Computed values

CsAuBr2I (I4/mmm, #139) by r2SCAN meta-GGA (remark: doubtful) -> calculated minimum direct energy gap 0.910 eV
Cs2Pt4SeS5 (Cm, #8) by evGW0@r2SCAN -> calculated minimum direct energy gap 2.317 eV
PtSi2O4 (P21/c, #14), -3% uniaxial strain along [100], other dimensions held by HSE06 hybrid DFT -> calculated minimum direct energy gap 2.316 eV
Ba2CaNAs (P4/mmm, #123) by B1WC -> calculated minimum direct energy gap 0.338 eV
LaNa3S3 (R-3, #148) by HSE06 hybrid DFT -> calculated minimum direct energy gap 4.122 eV, median energy of optical transitions 6.856 eV
Ba2Ca2SbBiS (I4mm, #107) by HSE06 hybrid DFT -> calculated minimum direct energy gap 1.077 eV
KYbBr3 (Pm-3m), -0.75% biaxial strain in the (111) plane by GGA-PBEsol (remark: 4f levels left out) -> calculated minimum direct energy gap 4.132 eV
SrZnF4 (Cmcm, #63) by GGA-PBEsol -> calculated minimum direct energy gap 4.107 eV
KLaHfTiO6 (F-43m, #216) by GW (G0W0@PBE) -> calculated minimum direct energy gap 3.929 eV
stannite Cu2CdSiTe4 (I-42m), -1.2% biaxial strain in the (110) plane by revPBE0 -> calculated minimum direct energy gap 1.948 eV
SnS2 (P-6m2) by evGW@r2SCAN -> calculated minimum direct energy gap 1.577 eV, median energy of optical transitions 6.336 eV; vs experimental value: SnS2 (P-3m1): smallest direct gap = 2.88 eV (optical measurement)
C6H4INO (P21, #4) by DD-PBE0 -> calculated minimum direct energy gap 2.550 eV